formula & space group & measured & functional & calculated bandgap [eV] \\
\hline
cubic PdSn$_{2}$ & Fm$\bar{3}$m, no. 225 & PdSn2 (I41/acd): band gap 0 eV (a metal, no gap) & HSE & 0.00 \\
rhombohedral O$_{6}$Sc$_{3}$Y & R$\bar{3}$, no. 148 & - & PBEsol0+SOC & 6.62 \\